First-principles data

SevenNet-0 (machine-learned potential) run on La4Ni6Au2SiGe7 in I-42m, No. 121 finished: bulk modulus = 110 GPa
PBEsol+DMFT run on TaNbWMo in F-43m, No. 216 finished: largest lasting moment of a d shell in the paramagnet = 0.048 μB, largest instantaneous moment of a d shell = 1.742 μB, mass enhancement of the quasiparticles = 1.046
HSE run on GdAuOS in Cmme finished: largest spin moment on one atom = 6.849 μB
r2SCAN+rVV10 run on C5H6N2O5 in P-1, No. 2, (001) in-plane biaxial strain of +2.4%, no out-of-plane cell relaxation (remark: doubtful) finished: mean electron effective mass = 5.49 electron masses
rVV10 run on BiSe2 in P-1, No. 2, at 2 GPa finished: lattice constant a = 4.094 Å, lattice constant b = 5.778 Å, lattice constant c = 7.870 Å, density = 7.122 g/cm³, mean distance to the nearest neighbour = 2.651 Å, shortest distance from Bi to its first shell of neighbours = 2.755 Å
r2SCAN+rVV10 run on rhombohedral graphite (C) in R-3m, -0.75% uniaxial strain along [11-20] finished: volume = 8.7 Å³ per atom [measured: unstrained C (R-3m): volume = 8.74 Å³/atom (diffraction)]
vdW-DF2 run on CrB-type MnB, ε_biax = +0.8% in the (010) plane finished: density of states within about 0.2 eV of the Fermi level = 0.733 states/eV per atom, mean Fermi velocity = 2.387 10⁵ m/s, spin polarisation near the Fermi level = 26.10 %, largest spin moment on one atom = 1.587 μB
r2SCAN+SOC run on Cu9Cd2Ge in P4/mmm finished: volume = 13.1 Å³ per atom
MACE-MPA-0 (machine-learned potential) run on CrRh5 in Cmmm, No. 65 finished: bulk modulus = 268 GPa
GGA-PBEsol run on Pb2ZnHgTe4 in P2/m, No. 10, at 6 GPa finished: density of states within about 0.2 eV of the Fermi level = 0.277 states/eV per atom
r2SCAN+rVV10 run on NaCuCdS2 in P3m1, No. 156, at 3 GPa (remark: doubtful) finished: hole mass (harmonic mean over directions) = 0.368 m_e
PET-OMat-S (machine-learned potential) run on ZnSnCl6 in R-3, +1.5% biaxial strain in the (0001) plane finished: energy relative to the unstrained cell = 1.199 meV/atom, mean in-plane stress, positive in tension = 0.500 GPa
mBEEF run on Sr2ZnH6 in P-3m1 finished: theoretical band gap = 1.65 eV
HSE run on Ca2MnZnO2SeS in P3m1, No. 156 finished: largest spin moment on one atom = 4.449 μB
AM05 run on AlAs finished: hole mass (harmonic mean over directions) = 0.237 m_e
MS1 run on TiSe2 in P63mc, No. 186, ε_biax = -1% in the (0001) plane finished: density of states within about 0.2 eV of the Fermi level = 0.251 states/eV per atom
SOGGA11 run on LaFeSnN in P4/nmm, No. 129, nonmagnetic calculation finished: theoretical band gap = 0.00 eV
GGA-PBEsol run on SnHg3Se2Te2 in Cmm2, No. 35 finished: shear modulus (Hill average) = 10.30 GPa, Young's modulus (Hill average) = 27.65 GPa, Poisson's ratio (Hill average) = 0.342, longitudinal speed of sound in a polycrystal = 2.357 km/s, transverse speed of sound in a polycrystal = 1.155 km/s, elastic Debye temperature = 123.7 K
SevenNet-0 (machine-learned potential) run on Hf2ZrSiC4 in P3m1, No. 156, P3m1 ordering, 30% unlike pairs finished: volume = 14.5 Å³ per atom
HSE06+D3 run on C28H30O2S2 in P-1, No. 2, at 2 GPa finished: longest distance from O to its first shell of neighbours = 1.217 Å, change in volume = -11.94 %
r²SCAN run on RhNi2Cu2Al5 in P4mm, No. 99, ε_biax = +1% in the (001) plane finished: density of states within about 0.2 eV of the Fermi level = 0.348 states/eV per atom, mean in-plane stress, positive in tension = 1.783 GPa
DD-RSH-CAM run on K2PbMnV2O8 in P-3m1, No. 164 finished: net magnetic moment = 0.36 μB per atom
r²SCAN run on MoNi3 in Pmmn, No. 59 finished: lattice constant a = 4.198 Å, lattice constant b = 4.977 Å, lattice constant c = 4.419 Å, density = 9.785 g/cm³, mean distance to the nearest neighbour = 2.482 Å, shortest distance from Mo to its first shell of neighbours = 2.489 Å [measured: a = 4.228, b = 5.064, c = 4.448 Å (diffraction, on the paper's own axes)]
r²SCAN run on WMoO5 in Pmma finished: formation energy = -2.08 eV per atom
r2SCAN+D3(BJ) run on Hf5Se9Te in P3m1 finished: volume = 25.6 Å³ per atom
HSE run on BaAlAsPO8 in P3m1, No. 156, strained +3.6% in shear between [1-100] and [0001] finished: theoretical band gap = 0.00 eV
r²SCAN run on Li2Si3O7 in Pbcm, -0.8% uniaxial strain along [100] finished: volume = 11.9 Å³ per atom [measured: unstrained Li2Si3O7 (Pbcm): volume = 11.95 Å³/atom (298 K, diffraction)]
r²SCAN run on HfSnO4 in P-4m2, No. 115, at 3 GPa finished: change in volume = -1.593 %
rVV10 run on Zr2NbReS8 in Imm2, No. 44, uniaxial strain ε = -0.75% along [001] finished: density of states within about 0.4 eV of the Fermi level = 0.320 states/eV per atom, energy relative to the unstrained cell = 0.437 meV/atom, uniaxial stress, positive in tension = -0.912 GPa
r²SCAN run on Ba2Mg4GaSn3 in P-4m2, No. 115 finished: lattice constant a = 4.826 Å, lattice constant c = 12.19 Å, density = 4.665 g/cm³, mean distance to the nearest neighbour = 3.041 Å
PET-OMat-S (machine-learned potential) run on Nb3Si5C8 in P3m1 finished: volume = 12.0 Å³ per atom
SOGGA11 run on Zr2Ni2Cu in C2/c, No. 15 finished: density of states within about 0.2 eV of the Fermi level = 0.878 states/eV per atom